First-principles data

Calculations on InAl2PAs2 (I-4m2, tetragonal) with PBEsol yield a bulk elastic modulus of 71 GPa. With PBEsol, we obtain for ZrVC2 (P4/mmm, tetragonal) a bulk elastic modulus of 259 GPa. With PBEsol, we obtain for ordered In0.5Al0.5N (R3m, rhombohedral) ((0001) in-plane biaxial strain of -0.5%) a bulk elastic modulus of 167 GPa. With PBEsol, we obtain for zinc-blende CdSe (F-43m) (-0.5% biaxial strain in the (001) plane) a bulk elastic modulus of 52 GPa. In experiments on unstrained CdSe (P63mc), the bulk modulus is 53 GPa. With PET-OMAD-S (machine-learned potential), we obtain for Rb3AgBr4 (Pm-3m, cubic) a bulk elastic modulus of 22 GPa. Calculations on Ge3Si (P-4m2) with PET-OMAD-S (machine-learned potential) yield a bulk elastic modulus of 70 GPa. Calculations on SnSiO4 (I41md) with PBEsol yield a bulk elastic modulus of 216 GPa. Calculations on ordered AgBr0.5Cl0.5 (P4/mmm, tetragonal) with PBE yield a bulk elastic modulus of 41 GPa. With PBE, we obtain for Ta (Im-3m) a bulk elastic modulus of 197 GPa. In experiments on Ta (Im-3m), the bulk modulus is 196.3 GPa. With PBE, we obtain for L12 NbRh3 a bulk elastic modulus of 250 GPa. Calculations on BeHgS2 (P-4m2, tetragonal) with PET-OMAD-S (machine-learned potential) yield a bulk elastic modulus of 74 GPa. Calculations on cubic AlN (F-43m, cubic) with PBEsol yield a bulk elastic modulus of 201 GPa. When AlN (P63mc) is measured, the bulk modulus is 201 GPa (ceramic, hot pressed, 1% porosity). With PBEsol, we obtain for Al2PN (R3m, rhombohedral) a bulk elastic modulus of 112 GPa. Calculations on LuHf2B6 (R-3m, rhombohedral) with PBEsol yield a bulk elastic modulus of 240 GPa. With PBEsol, we obtain for cubic Laves phase LaPt2 a bulk elastic modulus of 165 GPa. Calculations on YAlN2 (P3m1, trigonal) ((0001) in-plane biaxial strain of -3%) with PBEsol yield a bulk elastic modulus of 152 GPa. With PBE, we obtain for ScYN2 (R3m, rhombohedral) a bulk elastic modulus of 124 GPa. With PET-OMat-S (machine-learned potential), we obtain for Mo3TiN4 (Pm-3m, cubic) a bulk elastic modulus of 262 GPa. With LDA, we obtain for B1 NaI a bulk elastic modulus of 21 GPa. In the lab, it shows a bulk modulus of 15 GPa (cubic, polycrystal, 293 K). With r2SCAN, we obtain for Ag2CuSn (I-4m2, tetragonal) a bulk elastic modulus of 96 GPa. With PET-OMAD-S (machine-learned potential), we obtain for rock-salt LaS (Fm-3m) a bulk elastic modulus of 102 GPa. In experiments on it, the bulk modulus is 89 GPa. Calculations on NbCu2Ir (P4/mmm, tetragonal) with r2SCAN yield a bulk elastic modulus of 208 GPa. With PET-OMAD-S (machine-learned potential), we obtain for Al3Ag (P4/mmm, tetragonal) a bulk elastic modulus of 90 GPa. Calculations on α-MoB2 (P6/mmm, hexagonal) (with the lattice vectors of NbB2) with r2SCAN yield a bulk elastic modulus of 248 GPa. As measured, MoB2 (P6/mmm) has a bulk modulus of 317 GPa (powder, synchrotron XRD in a diamond anvil cell to 32.1 GPa). With PET-OMAD-S (machine-learned potential), we obtain for L12 Pd3Ti a bulk elastic modulus of 189 GPa. With PBEsol, we obtain for Zr (Fm-3m) a bulk elastic modulus of 96 GPa. In the lab, Zr (P63/mmc) shows a bulk modulus of 89.8 GPa. With PBEsol, we obtain for AgAl (P-3m1, trigonal) a bulk elastic modulus of 101 GPa. Calculations on LiAg2Al (Fm-3m, cubic) with PBEsol yield a bulk elastic modulus of 87 GPa. With PET-OMAD-S (machine-learned potential), we obtain for WHfN2 (P-6m2, hexagonal) a bulk elastic modulus of 291 GPa. Calculations on W2RhAl5 (P4/mmm, tetragonal) with PET-OMat-S (machine-learned potential) yield a bulk elastic modulus of 158 GPa. Calculations on ordered Cd0.5Zn0.5Se (R3m, rhombohedral) with PBEsol yield a bulk elastic modulus of 57 GPa. Calculations on Al3BP4 (P-43m, cubic) with PBEsol yield a bulk elastic modulus of 100 GPa.